Simulation summary

G0W0@HSE06 predicts that β-lithium gallium oxide (at the r2SCAN geometry) has a theoretical smallest valence-to-conduction band separation at the same k-point of 6.69 eV. Measurements on it find a band gap of 5.6 eV (orthorhombic).

r2SCAN+D3 gives pyrite-type ruthenium(IV) oxide a lattice constant a of 4.836 Å. In experiments on it, a = 4.859 Å (time-of-flight neutron powder diffraction).

RPBE predicts that orthorhombic aluminum tungstate (remark: without LO-TO splitting) has a maximum zone-center phonon frequency (no LO-TO splitting) of 1005 1/cm.

rev-vdW-DF2 gives AuRbI₃ (space group C2/m, no. 12) a lattice constant a of 13.281 Å, a lattice parameter b of 7.918 Å, a lattice parameter c of 8.636 Å and a β of 118.25 deg. When it is measured, a = 13.447, b = 7.873, c = 8.767 Å (single crystal, 200 K, single-crystal X-ray diffraction, on the paper's own axes).

LAK predicts that BaSrTi2O6 (space group Fm-3m) (on the r2SCAN structure) has a theoretical bandgap energy of 2.35 eV. Measurements on BaSrTi2O6 (alloy, Pm-3m) find a band gap of 3.46 eV (film, optical absorption edge).

DFT-LDA predicts that rutile-type manganese difluoride has a cell volume per atom of 12.2 Å3/atom. Experimentally, it has a volume of 13.10 Å³/atom (diffraction).

hybrid DFT (HSE06) predicts that pyrite iron(II) disulfide (space group Pa3̄, no. 205) has a theoretical bandgap energy of 2.71 eV.

BLYP predicts that neodymium hexaboride (space group Pm3̄m, no. 221) has a cell volume per atom of 10.3 Å3/atom. When NdB6 (Pm-3m) is measured, the volume is 10.05 Å³/atom (diffraction).

r2SCANh gives zinc blende ZnSe (space group F4̄3m, no. 216) an isotropic modulus of rigidity of 30.5 GPa, a polycrystalline Young's modulus E of 79.2 GPa, an orientation-averaged Poisson's ratio of 0.300, an elastic tensor component C11 of 91.2 GPa, an elastic tensor component C12 of 53.3 GPa and an elastic tensor component C13 of 53.3 GPa. In the lab, it shows a shear modulus of 29.1 GPa, a Young's modulus of 68.9 GPa, a Poisson's ratio of 0.28 (polycrystal, CVD), a C11 of 80 GPa (300 K) and a C12 of 50.6 GPa (298 K).

hybrid DFT (HSE06) predicts that rock salt tantalum monocarbide (space group Fm3̄m, no. 225) has a cell volume per atom of 11.0 Å3/atom. Experimentally, it has a volume of 11.04 Å³/atom (diffraction).

DFT (PBEsol) predicts that weissbergite (TlSbS2) (space group P-1) (remark: of the electrons alone, at long wavelengths) has a refractive index of 3.49 and a double refraction of 0.625.

BEEF-vdW gives nickel(II) sulfate (space group Cmcm, no. 63) a theoretical smallest valence-to-conduction band separation at the same k-point of 1.55 eV.

BLYP predicts that Cd12Ge17B8O58 (space group P-4) has a cell volume per atom of 11.9 Å3/atom. In the lab, it shows a volume of 11.02 Å³/atom (293 K, diffraction).

r2SCAN+rVV10 predicts that cubic niobium monocarbide has a zone-center TO phonon frequency of 519 1/cm. In the lab, it shows a zone-centre TO phonon of 17 THz, or 567 cm⁻¹ (zone-centre optical mode, TO and LO not distinguished).

SCAN predicts that rock salt potassium iodide has a formation energy from the elements of -1.67 eV per atom. As measured, it has a formation enthalpy of -78.3 kcal/mol (NaCl type, 298 K).

revTPSS gives spinel CdCr2O4 (space group Fd-3m) a formation energy from the elements of -1.78 eV per atom.

optB88-vdW gives cadmium orthosilicate (space group Fddd, no. 70) an isotropic modulus of rigidity of 41.1 GPa, a polycrystalline Young's modulus E of 111 GPa, an orientation-averaged Poisson's ratio of 0.346, an elastic tensor component C11 of 181 GPa, an elastic tensor component C12 of 65.1 GPa and an elastic tensor component C13 of 128 GPa.

revPBE+D3 predicts that defect chalcopyrite In₂HgTe₄ has a lattice constant a of 6.204 Å and a lattice parameter c of 12.351 Å. Experiment gives it a = 6.186, c = 12.37 Å (defect chalcopyrite, 298 K, structure assignment uncertain).

DFT (PBE) predicts that AlVTe2O8 (space group P21/c) has a formation energy from the elements of -1.80 eV per atom.

rev-vdW-DF2 gives B2 FeTi a longitudinal sound velocity of 7.01 km s⁻¹, a vT of 3.82 km s⁻¹ and a θ_Debye of 539 K. Experimentally, it has a Debye temperature of 529 K (CsCl type, Mossbauer lattice temperature from 78-295 K slope, bare Fe atom mass assumed, 57Fe Mossbauer recoil-free fraction).

RPBE predicts that titanium oxybromide (space group Pmmn, no. 59) (remark: it relaxed far from the starting structure) has a formation energy from the elements of -2.02 eV per atom.

r2SCAN+D3 gives La₅Si₃ (space group I4/mcm, no. 140) a cell volume per atom of 27.7 Å3/atom. In experiments on La5Si3 (I4/mcm), the volume is 28.05 Å³/atom (diffraction).

LC-ωPBE gives CdCs₂Ge₃S₈ (space group P2₁2₁2₁, no. 19) (after r2SCAN+rVV10 structural relaxation) a theoretical bandgap energy of 8.45 eV. Measurements on CdCs2Ge3S8 (P212121) find a band gap of 3.38 eV (orthorhombic).

rVV10 gives cubic Laves phase Co₂Zr a m_spin(Zr) of 0.04 μ_B and a m_spin(Co) of 0.21 μ_B.